DFT results

- trigonal MoNiP8 (space group #163): DFT-PBEsol average volume per atom 14.4 Å³ per atom [lab value: volume = 14.63 Å³/atom (diffraction)]
- tetragonal Au3Zn (space group #139): DFT-r2SCAN average volume per atom 16.6 Å³ per atom [lab value: Au3Zn (Cmce): volume = 16.26 Å³/atom (diffraction)]
- cubic BaHg (space group #221): DFT-PBE average volume per atom 37.2 Å³ per atom
- monoclinic AsH7Si7 (space group #6): r²SCAN+rVV10 average volume per atom 16.8 Å³ per atom
- cubic CdHg2Sr (space group #225): DFT-PBEsol average volume per atom 24.9 Å³ per atom
- K2TiWN4 (space group I-4): DFT-HSE06 average volume per atom 17.4 Å³ per atom
- orthorhombic GaH2K (space group #63): DFT-r2SCAN average volume per atom 18.0 Å³ per atom
- monoclinic Li2O3V (space group #12): DFT-r2SCAN average volume per atom 8.5 Å³ per atom
- rhombohedral Li6Si4Sr (space group #167): DFT-r2SCAN average volume per atom 18.4 Å³ per atom
- hexagonal Cl6Eu2Sn (space group #189): DFT-r2SCAN average volume per atom 24.7 Å³ per atom
- tetragonal CuRhZr4 (space group #123): DFT-r2SCAN average volume per atom 19.4 Å³ per atom
- wurtzite magnesium selenide (space group #186): DFT-r2SCAN average volume per atom 26.3 Å³ per atom